At the r²SCAN level, intermetallic Mn<sub>2</sub>Al<sub>9</sub> (space group C2/m) shows a formation energy per atom of -0.1 eV/atom.
At the r²SCAN level, intermetallic FeNi<sub>2</sub>Sn<sub>3</sub> (space group Cmmm) shows an atomic volume of 18 A^3/atom.
According to HSE, CuTaO<sub>3</sub> (copper tantalum oxide) (space group C2/m) has a calculated band gap of 2.9 eV. Experiment gives CuTaO3 (R-3c) a band gap of 2.23 eV (powder, diffuse reflectance).
At the r2SCANh level, Ca<sub>3</sub>MgSe<sub>4</sub> (calcium magnesium selenide) (space group Pm-3m) shows a calculated smallest direct gap of 2.35 eV, a calculated fundamental gap including spin–orbit effects of 2.21 eV and a ρ of 3.84 g/cm^3.
According to PBEsol+DMFT at 600 K with a fixed double counting, MnO<sub>2</sub>Ru<sub>3</sub>Zn<sub>2</sub>Zr<sub>6</sub> (space group R-3m) (double counting: fixed, bands: pbesol, kelvin: 600) has a magnetic-ion PDOS normalized to the total DOS at the poorer DMFT gap edge (0 when the gap is absent or determined by a wide band) of 0.00 %.
According to self-consistent phonons (a learned potential corrected by r2SCAN, on DFT's structure as the potential relaxed it when warm), BiGaO<sub>3</sub> (bismuth gallium oxide) (space group R3c) (temperature: 300) has a SCPH lowest static phonon frequency of the superlattice at 300 K with an interatomic potential corrected to the r2SCAN level of 34 cm⁻¹, a lowest static phonon frequency among unit-cell-doubling modes at 300 K from SCPH using an r²SCAN-corrected interatomic potential of 49 cm⁻¹, a static frequency of the lowest Γ-point optical phonon at 300 K from SCPH with an r2SCAN-corrected potential of 77 cm⁻¹, a static frequency of the softest zone-centre optic mode, when that mode is polar, from SCPH at 300 K using an r²SCAN-corrected interatomic potential of 77 cm⁻¹, a degree of anharmonicity at 300 K with zero-point vibrations included (SCPH, ML potential corrected to r2SCAN) of 0.27 and an equilibrium volume at 300 K (SCPH, r2SCAN-corrected MLIP) of 12.27 A^3/atom.
At the r²SCAN level, Mo6AgC (space group R-3m) shows a calculated band gap of 0.0 eV.
At the GGA-PBEsol level, MoMnGe (molybdenum manganese germanide) (space group Pnma) shows an atomic volume of 14 A^3/atom.
At the r2SCAN+rVV10 level, ReSTe (space group F-43m) shows a formation energy per atom of -0.4 eV/atom.
According to r²SCAN, ZnTaN2 (space group Pmma) (no spin) has a ρ of 8.45 g/cm^3, a cohesive energy of the solid of 5.43 eV/atom and a N(E<sub>F</sub>) of 0.065 per eV per atom.
At the r²SCAN level, SnGe5Si (space group P2221) shows a calculated band gap of 0.5 eV.
According to r2SCAN+rVV10, Cu<sub>3</sub>SnO<sub>4</sub> (copper tin oxide) (space group P-1) (remark: the magnetic order is undecided) has a magnetic moment per atom of 0.1 μ_B/atom.
According to a learned potential, on a structure that the potential relaxed and DFT didn't, B<sub>6</sub>HfMnRe<sub>6</sub>Tc<sub>6</sub> (space group P3m1) has a V<sub>MLIP</sub> (MLIP-relaxed geometry, not DFT-relaxed) of 11.87 A^3/atom, a MLIP formation energy (MLIP-relaxed structure, no DFT relaxation) of -0.268 eV/atom and a ML-potential decomposition energy (negative if stable, structure relaxed by the potential and not by DFT) of 93 meV/atom.
At the r²SCAN level, Cu9GeV3Se12 (space group Cmm2) shows a ρ of 5.33 g/cm^3, a ΔE vs. competing phases of 112 meV/atom and a cohesive energy of the solid of 3.77 eV/atom.
According to r²SCAN, MgAl<sub>2</sub>Se<sub>4</sub> (magnesium aluminum selenide) (space group P-3m1) (remark: the crystal is unstable) has an energy cost of selenium loss to the elemental solid of 1.68 eV per Se atom.
According to r²SCAN, BaVO3 (space group R-3m) has a lowest zone-center optical mode frequency found in either magnetic configuration of -581 cm⁻¹.